Computed values

| Crystal | Symmetry | Theory | Remark | Atomic volume [Å³ per atom] | measured |
|---|---|---|---|---|---|
| cubic ZrBaO3 | - | r2SCAN0 | - | 14.6 | volume = 14.73 Å³/atom (diffraction) |
| o-SiP | - | r²SCAN | - | 21.8 | volume = 20.64 Å³/atom (293 K, diffraction) |
| δ-CsPbI3 | Pnma | HSE06 | - | 47.5 | volume = 44.51 Å³/atom (295 K, diffraction) |
| Ag2CrO4 | Pnma | r2SCAN+D3 | D3 may have made this false | 13.4 | volume = 13.99 Å³/atom (diffraction) |
| tetragonal KBH4 | - | r2SCANh | - | 11.9 | volume = 12.01 Å³/atom (diffraction) |
| scheelite-type MoPbO4 | - | r2SCAN0 | - | 14.8 | volume = 14.90 Å³/atom (diffraction) |
| CdCl2-type CoCl2 | R-3m | revPBE | it relaxed far from the starting structure | 29.6 | volume = 21.09 Å³/atom (diffraction) |
| Al2SiO4(OH)2 | Pnma | revTPSS | - | 8.2 | - |
| pyrochlore Ta2Sn2O7 | - | LAK | - | 14.0 | volume = 13.04 Å³/atom (diffraction) |
| Cs3Nb2AsSe11 | Cc | HSE06+D3 | - | 29.4 | volume = 31.08 Å³/atom (diffraction) |
| Al3Pt2 | P-3m1, No. 164 | HSE06 | - | 15.9 | - |
| PbAg7P3S12 | P21/c, No. 14 | optB88-vdW | - | 21.9 | volume = 21.37 Å³/atom (293 K, diffraction) |
| CeB6 | Pm-3m, No. 221 | BLYP | - | 10.2 | volume = 10.11 Å³/atom (100 K, diffraction) |
| marcasite-type RuP2 | - | vdW-DF-cx | - | 14.4 | volume = 14.42 Å³/atom (diffraction) |
| alpha-As | - | OFR2 | - | 21.2 | volume = 21.33 Å³/atom (78 K, diffraction) |
| Ni3P | I-4, No. 82 | rev-vdW-DF2 | - | 10.8 | volume = 10.98 Å³/atom (diffraction) |
| LuN | Fm-3m | HSE06+D3 | - | 13.1 | volume = 13.53 Å³/atom (diffraction) |
| pyrite-type NiS2 | - | r2SCAN, at 300 K with vibrations | - | 15.6 | volume = 15.32 Å³/atom (295 K, diffraction) |
| hexagonal Mn5Si3 | P63/mcm, No. 193 | PBE+D3 | - | 11.2 | volume = 12.44 Å³/atom (diffraction) |
| Li2GeO3 | Cmc21 | HSE06 | - | 10.6 | volume = 10.66 Å³/atom (diffraction) |
| D022 Al3Ti | - | vdW-DF3-opt2 | - | 15.7 | - |
| cubic Laves phase Co2Hf | - | GGA-PBE | - | 13.6 | volume = 13.68 Å³/atom (diffraction) |
| BiO(IO3) | Pca21 | HSE06 | - | 15.1 | volume = 14.96 Å³/atom (296 K, diffraction) |
| 1T-TiTe2 | P-3m1, No. 164 | GGA-PBEsol | - | 25.4 | volume = 26.76 Å³/atom (diffraction) |